DFT results

Crystal, Symmetry, Case, Method, Result, observed
LiBaF3 (lithium barium fluoride), "Pm-3m, cubic", -, PBEsol, lattice constant a 3.955 Å; density 5.403 g/cm³; mean distance to the nearest neighbour 2.141 Å; shortest distance from F to its first shell of neighbours 1.977 Å; longest distance from F to its first shell of neighbours 1.977 Å, "a = 4 Å (perovskite), density = 5.24 g/cm³ (single crystal)"
intermetallic RuFe2Ni, "P4/mmm, tetragonal", -, PBE, lattice constant a 2.978 Å; lattice constant c 5.577 Å; density 9.112 g/cm³; mean distance to the nearest neighbour 2.508 Å; shortest distance from Ni to its first shell of neighbours 2.491 Å; longest distance from Ni to its first shell of neighbours 2.978 Å, -
InAlN2, R3m, -0.8% uniaxial strain along [0001], PBE, lattice constant a 3.338 Å; lattice constant c 32.87 Å; density 5.334 g/cm³; mean distance to the nearest neighbour 1.982 Å; shortest distance from Al to its first shell of neighbours 1.864 Å; longest distance from Al to its first shell of neighbours 2.011 Å, -
TaMn2, P63/mmc, -, PBEsol, lattice constant a 4.745 Å; lattice constant c 7.791 Å; density 12.72 g/cm³; mean distance to the nearest neighbour 2.475 Å, "a = 4.858, c = 7.956 Å (MgZn2 type (C14))"
L12 scandium trialuminide, -, P = 8 GPa, PBE, lattice constant a 4.000 Å; density 3.266 g/cm³; mean distance to the nearest neighbour 2.829 Å; shortest distance from Al to its first shell of neighbours 2.829 Å; longest distance from Al to its first shell of neighbours 2.829 Å; change in volume -7.537 %, "ScAl3 (L12 ordered cubic, Pm-3m) at ambient pressure: a = 4.103 Å (300 K); ScAl3 (Pm-3m) at ambient pressure: density = 3.032 g/cm³ (X-ray density)"
ordered In0.75Al0.25Sb, "R3m, rhombohedral", "(0001) biaxial strain, ε = +1.5%", PBEsol, lattice constant a 4.619 Å; lattice constant c 88.23 Å; density 5.246 g/cm³; mean distance to the nearest neighbour 2.778 Å; shortest distance from Sb to its first shell of neighbours 2.670 Å; longest distance from Sb to its first shell of neighbours 2.834 Å, -
CsBrF6 (caesium hexafluorobromate), "R-3, rhombohedral", -2.25% strain applied along the [0001] axis, PBEsol, lattice constant a 8.002 Å; lattice constant c 7.812 Å; density 3.758 g/cm³; mean distance to the nearest neighbour 2.039 Å; shortest distance from Cs to its first shell of neighbours 3.149 Å; longest distance from Cs to its first shell of neighbours 3.191 Å, "unstrained CsBrF6 (R-3): a = 7.799, c = 7.963 Å (diffraction)"
lead silicide PbSi5, "P3m1, trigonal", -1.2% strain applied along the [0001] axis, PBEsol, lattice constant a 4.000 Å; lattice constant c 9.769 Å; density 4.264 g/cm³; mean distance to the nearest neighbour 2.384 Å; shortest distance from Si to its first shell of neighbours 2.324 Å; longest distance from Si to its first shell of neighbours 2.630 Å, -
intermetallic LiPtIn2, "Fm-3m, cubic", -, PBE, lattice constant a 6.613 Å; density 9.912 g/cm³; mean distance to the nearest neighbour 2.864 Å, -
SnSi2Ge3, "P3m1, trigonal", "(0001) biaxial strain, ε = -0.5%", r2SCAN, lattice constant a 4.032 Å; lattice constant c 9.992 Å; density 4.636 g/cm³; mean distance to the nearest neighbour 2.429 Å; shortest distance from Si to its first shell of neighbours 2.381 Å; longest distance from Si to its first shell of neighbours 2.450 Å, -
cubic perovskite potassium cadmium fluoride, -, P = 12 GPa, r2SCAN, lattice constant a 4.196 Å; density 4.687 g/cm³; mean distance to the nearest neighbour 2.272 Å; shortest distance from K to its first shell of neighbours 2.967 Å; longest distance from K to its first shell of neighbours 2.967 Å; change in volume -12.43 %, -
ordered AlSe0.75S0.25, "P3m1, trigonal", "(0001) biaxial strain, ε = +3%", PBE+D3(BJ), lattice constant a 3.795 Å; lattice constant c 15.85 Å; density 3.167 g/cm³; mean distance to the nearest neighbour 2.449 Å; shortest distance from S to its first shell of neighbours 2.386 Å; longest distance from S to its first shell of neighbours 2.386 Å, -